First-principles data

| Formula | Symmetry | Case | Method | Volume per atom [Å³/atom] | measured |
|---|---|---|---|---|---|
| Ge2Si | I4_1/amd | (001) in-plane biaxial strain of +1% | optB86b-vdW | 22.8 | - |
| δ-AlLiO2 | - | - | PBEsol | 7.8 | AlLiO2 (P41212): volume = 10.43 Å³/atom (345 K, diffraction) |
| IrCuAl2 | P4/mmm | - | r2SCAN+SOC | 13.2 | - |
| SrB2 | P6/mmm | - | MACE-MPA-0 (machine-learned potential) | 13.9 | - |
| zinc-blende BP | F-43m | - | revPBE | 11.8 | volume = 11.77 Å³/atom (diffraction) |
| AlN2Ru | P-4m2 | - | PBEsol | 10.8 | - |
| AlGeTi3 | Pm-3m | - | PET-OMAD-S (machine-learned potential) | 19.9 | - |
| B8Mg3Ti | P6/mmm | - | PET-OMAD-S (machine-learned potential) | 9.2 | - |
| antifluorite Li2S | Fm-3m | - | PET-MAD-S 1.6+D3(BJ) (machine-learned potential) | 14.9 | volume = 15.62 Å³/atom (diffraction) |
| Ag | Fm-3m | - | optB88-vdW | 18.2 | volume = 16.87 Å³/atom (diffraction) |
| rock-salt SnSe | Fm-3m | - | r²SCAN | 27.2 | volume = 27.27 Å³/atom (diffraction) |
| antifluorite Li2Se | - | (111) in-plane biaxial strain of +2% | PBE+D3(BJ) | 17.3 | unstrained Li2Se (Fm-3m): volume = 18.05 Å³/atom (diffraction) |
| GeSi | P-6m2 | (0001) in-plane biaxial strain of +1.2% | GFN1-xTB (tight binding) | 23.6 | - |
| TaW3 | Cmmm | - | PET-OMAD-S (machine-learned potential) | 16.1 | - |
| MoTaW2 | P4mm | - | SevenNet-0 (machine-learned potential) | 16.6 | - |
| LaAlGe | I41md | - | PET-OMAD-S (machine-learned potential) | 22.9 | volume = 23.23 Å³/atom (diffraction) |
| AgAu2 | I4/mcm | - | PBE | 19.0 | - |
| In | I4/mmm | under uniaxial strain of +2% in the [100] direction | PBE | 27.6 | unstrained In (I4/mmm): volume = 25.49 Å³/atom (diffraction) |
| 9R Li | R-3m | - | PET-OMat-S (machine-learned potential) | 20.0 | volume = 21.06 Å³/atom (20 K, diffraction) |
| B2 WMo | Pm-3m | - | LDA | 15.2 | - |
| SiSn | P-6m2 | - | MS2 | 26.9 | - |
| InP | - | external pressure of 2 GPa | GFN1-xTB (tight binding) | 25.9 | InP (F-43m) at ambient pressure: volume = 25.41 Å³/atom (diffraction) |
| O3-NaO2Rh | R-3m | (0001) in-plane biaxial strain of -4.5% | PBEsol | 10.2 | unstrained NaO2Rh (R-3m): volume = 10.75 Å³/atom (diffraction) |
| BeSeTeZn | R3m | under uniaxial strain of +3% in the [0001] direction | MACE-MPA-0 (machine-learned potential) | 23.7 | - |